Calculated properties

InGaNSb [P3m1], (11-20) surface, 5.8 Å film
functional: vdW-DF-C09
remark: doubtful: it includes the strain energy of another functional's geometry
surface energy: 0.54 J/m2

MgCu2O3 [Pmmn], (010) surface, 9.5 Å film
functional: PBE
remark: doubtful
spin polarisation near the Fermi level: -2.78 %

Bi3SbSeTe5 [Cm]
functional: PBE+D3
remark: doubtful: it includes the strain energy of another functional's geometry
energy of formation: -0.23 eV/atom

AgRb<sub>2</sub>Sb [Cmcm], point defect Mg<sub>Ag</sub>, 25% Mg substitution
functional: LDA
remark: doubtful
net spin moment of the cell: 0.004 μB
largest spin moment on one atom: 0.000 μB

GaInLi<sub>3</sub> [R3m], neutral point defect Li<sub>In</sub>, supercell size: 35 atoms
functional: vdW-DF-C09
density of states within about 0.4 eV of the Fermi level: 0.220 states/eV per atom

O<sub>2</sub>Sn [P6<sub>4</sub>22]
functional: PBEsol
mean electron mass: 0.47 m_e
experiment: O2Sn (P42/mnm): electron mass 0.3 m_e (density-of-states)

Si5C3 [Cm]
functional: non-SCC DFTB (tight binding)
volume: 14.6 Å³/atom

Ge<sub>2</sub>SeSn<sub>2</sub>Te<sub>3</sub> [Cm]
functional: r2SCAN
hole mass (harmonic mean over directions): 0.254 m_e

Ga<sub>2</sub>SSe, neutral point defect S<sub>Se</sub> in a sheet, supercell size: 32 atoms
functional: PBEsol
height between the outermost atoms: 4.885 Å
mean outward shift of the defect site's first shell of neighbours: -0.026 Å
largest shift of a host atom: 0.037 Å

InLu<sub>2</sub>Pd<sub>2</sub> [P4/mbm]
functional: SCAN
theoretical band gap: 0.00 eV

ZrTiSe2S2 [Cmmm]
functional: PBE
remark: doubtful: it includes the strain energy of another functional's geometry
energy of formation: -1.16 eV/atom

TiSn2S3Se3, sheet
functional: PBE
remark: doubtful
ionization energy: 5.88 eV

O<sub>5</sub>TaV [P2<sub>1</sub>/m], (0 1 0) slab, t<sub>film</sub> = 5.6 Å
functional: r2SCAN
electron affinity: 4.88 eV

InBTeF4 [F-43m], (110) surface, 10.9 Å film
functional: PBE
remark: doubtful: the cells may differ in a second way, such as a distortion that only some of them made, so their differences needn't come from the stated change
electron affinity: 7.13 eV

CaFH [F-43m], point defect La<sub>Ca</sub>, on 1 of 8 sublattice sites
functional: r2SCAN
net spin moment of the cell: 1 μB
largest spin moment on one atom: 0.136 μB

AlI<sub>6</sub>InO<sub>18</sub> [P3]
functional: MS2
remark: doubtful: it includes the strain energy of another functional's geometry
energy of mixing from AlI3O9 and InI3O9 in the P63 structure: 0.677 meV/atom

Cu3Sn2Bi [P-3m1]
functional: PBE
lattice constant a: 4.274 Å
lattice constant c: 15.39 Å

PdPtCl4 [Pc]
functional: PBE+D3(BJ)
lattice constant a: 5.058 Å
lattice constant b: 8.692 Å
lattice constant c: 6.250 Å
density: 5.381 g/cm³
mean distance to the nearest neighbour: 2.311 Å
β of the conventional cell: 95.31 °

B<sub>2</sub>CrFe<sub>4</sub>Si [I4/mcm]
functional: TPSS
net moment: 0.82 μB/atom

AsClFe [Pmn2<sub>1</sub>], (0 1 0) slab, t<sub>film</sub> = 5.7 Å
functional: PBE
remark: doubtful: it includes the strain energy of another functional's geometry
surface energy: 1.57 J/m2

CMoNTa [P3m1], (11-20) slab, t<sub>film</sub> = 4.4 Å
functional: PBEsol
work function: 4.12 eV

MoW<sub>6</sub> [C2/m], (1 1 0) slab, t<sub>film</sub> = 13.0 Å
functional: PBEsol
work function: 4.64 eV

Hf<sub>2</sub>LaNaO<sub>6</sub> [I-42m]
functional: r2SCAN
volume: 13.2 Å³/atom

Cs2NiO2 [I4/mmm]
functional: PBE
theoretical band gap: 1.28 eV

HgTe<sub>2</sub>Zn [R3m], point defect In<sub>Zn</sub>, on 1 of 7 sublattice sites
functional: r2SCAN
lattice constant a: 4.508 Å
lattice constant c: 22.36 Å
mean distance from the doped site to its 4 nearest neighbours: 2.872 Å
change in volume per atom: 2.838 %

BrCdS<sub>2</sub>Sb [C2/m], neutral point defect V<sub>Br</sub>, 30-atom supercell, referenced to the pure elements
functional: r²SCAN+D4
defect formation energy: 3.14 eV

ZnO [F-43m], (110) surface, 8.2 Å film
functional: PBE
mean distance to the nearest neighbour: 1.944 Å
distance between the film's outermost nuclei: 6.552 Å
shortest distance between two atoms: 1.875 Å

monoclinic Li<sub>2</sub>O<sub>3</sub>Zr [C2/c], (0 1 0) slab, t<sub>film</sub> = 9.1 Å
functional: r2SCAN
theoretical smallest direct gap: 3.643 eV
experiment: bulk Li2O3Zr (C2/c): smallest direct gap 5.5 eV (powder, UV-vis diffuse reflectance)

RbO3Cl [R3m]
functional: MS2
theoretical widest gap near the Fermi level: 5.831 eV
theoretical gap between filled and empty levels: 5.831 eV

Al<sub>3</sub>N<sub>4</sub>Sc [Pm-3m], point defect O<sub>N</sub> (next to 6 Al), 25% O substitution
functional: r2SCAN
remark: doubtful
net spin moment of the cell: 0.148 μB
largest spin moment on one atom: 0.039 μB

C<sub>2</sub>TiV [P4/mmm], (1 1 0) slab, t<sub>film</sub> = 10.5 Å
functional: LDA
density of states within about 0.2 eV of the Fermi level: 0.434 states/eV per atom

Al<sub>4</sub>As<sub>3</sub>InP<sub>2</sub> [R3m], (11-20) slab, t<sub>film</sub> = 8.0 Å
functional: PBEsol
electron affinity: 4.28 eV